crystal & symmetry & case & theory & remark & result & experimental value \\
\hline
In₅AlAs₂Sb₄ & Pm, No. 6 & neutral In antisite on the Sb site (InSb) (site 1 of 4), pure-element reservoirs, 24-atom supercell & r²SCAN & doubtful & defect formation enthalpy ΔHf 1.59 eV & - \\
La₃CoGa₃Ge₂ & P6̄2m, No. 189 & - & GGA-PBEsol & - & C13 57.00 GPa; C33 148.4 GPa; C44 66.72 GPa; highest spin moment of any atom 0.207 μ_B; Poisson's ratio from the Hill-averaged bulk and shear moduli 0.261; vL (polycrystal) 4.295 km s⁻¹ & - \\
LuTeH & P6̄m2, No. 187 & - & vdW-DF-cx & - & mean atomic volume 18.0 Å³/atom & - \\
Rb₄Au₂SbBi & Amm2, No. 38 & - & HSE & - & calculated widest DOS gap near the Fermi level EF 1.605 eV; calculated ε(lowest unoccupied) − ε(highest occupied) 1.605 eV & - \\
Mo2C & Pnnm & neutral Mo vacancy, 24-atom cell & r²SCAN & doubtful: the average over energy may be far from the value at the Fermi level itself, and can even change the other way & DOS near EF (about ±0.4 eV) 0.549 states/eV per atom & - \\
La₂Ni₂Ag (101) surface & P4/mbm, No. 127 & thickness t = 6.8 Å & GGA-PBEsol & - & DOS near EF (about ±0.2 eV) 0.811 states/eV per atom & - \\
TiPtSi & Pnma, No. 62 & neutral Si antisite on the Pt site (SiPt), pure-element reservoirs, 24-atom supercell & HSE & doubtful: it includes the strain energy of another functional's geometry & defect formation enthalpy ΔHf 2.76 eV & - \\
CaAu₈Al₄ & C2/m, No. 12 & neutral Al monovacancy (VAl), pure-element reservoirs, 26-atom supercell & SevenNet-0 (machine-learned potential) & - & defect formation enthalpy ΔHf 1.05 eV & - \\
YPdGa & Pnma & (001) surface, 3.8 Å film & r²SCAN & - & vacuum work function 2.80 eV & - \\
Au₄In₃Sb & Pmm2, No. 25 & - & HSE & doubtful: it relaxed to a cell whose proportions differ from the given one's by over 8% & E_f -0.17 eV per atom & - \\
wolframite-type MgMoO4 & P2/c & (001) surface, 9.8 Å film & HISS & - & calculated lowest direct bandgap 5.398 eV & bulk MgMoO4 (C2/m): band gap = 4.97 eV (single crystal, optical absorption edge) \\
Ti2Ni9Sb & P4/mmm & neutral B interstitial, 48-atom cell & r²SCAN+rVV10 & - & DOS near EF (about ±0.4 eV) 0.472 states/eV per atom & - \\
GeBi₂Te₄ & R3̄m, No. 166 & Si atom occupying a Te lattice site (SiTe) (3-fold site), with 25% silicon & optB88-vdW & - & calculated ε(lowest unoccupied) − ε(highest occupied) 0.000 eV & - \\
WRhPt & I4mm, No. 107 & - & r²SCAN & - & lattice parameter along the a axis 2.771 Å; c-axis lattice parameter 11.68 Å; mass per unit volume 17.85 g/cm³; mean NN distance 2.695 Å; shortest nearest-neighbor distance 2.664 Å & - \\
VNiSi & Pnma & - & PBEsol+DMFT & - & long-time d-shell moment in the paramagnet (maximum over sites) 0.358 μ_B; max. instantaneous d moment 1.927 μ_B; quasiparticle mass enhancement 1.363 & - \\
Hf₂Ni₂Sn & P4₂/mnm, No. 136 & - & r²SCAN & - & calculated electronic band gap 0.00 eV & - \\